Computed values

BiSn₂SbS₅ (space group R3m) | r²SCAN+rVV10 | atomic volume: 25.8 A^3/atom
AlAgC₄P₂N₂ (space group Cmm2) | r²SCAN | atomic volume: 27.4 A^3/atom
SnCd₄Se₅ (space group I4/mmm), -1% uniaxial strain along [110] | PET-MAD-S 1.6 (machine-learned potential) | atomic volume: 23.6 A^3/atom
Ag₂BaGeS₄ (space group I222) | HISS+SOC (remark: doubtful) | atomic volume: 23.7 A^3/atom; vs lab value: Ag2BaGeS4 (I-42m): volume = 23.36 Å³/atom (diffraction)
PdNiBa₂O₆ (space group P-3m1) | r²SCAN | atomic volume: 14.1 A^3/atom
Cr4In (space group I4/m) | LDA | atomic volume: 12.5 A^3/atom
GaPd₂Mg (space group Cmcm) | r²SCAN | atomic volume: 15.0 A^3/atom
VHfTi₂Ge₂ (space group P-4m2) | LDA | atomic volume: 15.7 A^3/atom
Al₂AuCuS₄ (space group I-4) | r²SCAN | atomic volume: 19.5 A^3/atom
GaAu₂Pd (space group Fmmm) | PET-OMat-S (machine-learned potential) | atomic volume: 16.7 A^3/atom
InGaOs (space group I4mm) | GGA-PBEsol | atomic volume: 16.2 A^3/atom
K2LiTlCl6 (space group Fm-3m) | PET-OMat-S (machine-learned potential) | atomic volume: 27.7 A^3/atom
RuMo (space group P4/nmm) | PET-OMAD-S (machine-learned potential) | atomic volume: 14.6 A^3/atom
Ca2Br3F (space group Pn-3m) | r²SCAN | atomic volume: 26.7 A^3/atom
8H-ZnS (space group P63mc), +1.6% biaxial strain in the (11-20) plane | r²SCAN | atomic volume: 20.0 A^3/atom; vs lab value: unstrained ZnS (8-layer polytype, P63mc): volume = 19.71 Å³/atom (diffraction)
PbCl3 (space group Fm-3m) | HSE | atomic volume: 38.9 A^3/atom
Si (space group Ia-3) | MACE-MPA-0 (machine-learned potential) | atomic volume: 18.4 A^3/atom; vs lab value: volume = 18.26 Å³/atom (diffraction)
GaCd₂AgSe₄ (space group I-42m) | OFR2 | atomic volume: 26.2 A^3/atom
FeCaS₂O₈ (space group C2/m) | r²SCAN | atomic volume: 12.6 A^3/atom
MgLaPt2Al2 (space group P-3m1) | LDA | atomic volume: 18.9 A^3/atom
GeSiC (space group P3m1), at 6 GPa | GFN1-xTB (tight binding) | atomic volume: 14.6 A^3/atom
TaTiGe (space group I4/mmm) | PET-OMat-S (machine-learned potential) | atomic volume: 17.3 A^3/atom
RhPt₃ (space group Pm-3m) | LDA | atomic volume: 14.3 A^3/atom
YZn3Cu2 (space group Cmmm) | HSE | atomic volume: 16.4 A^3/atom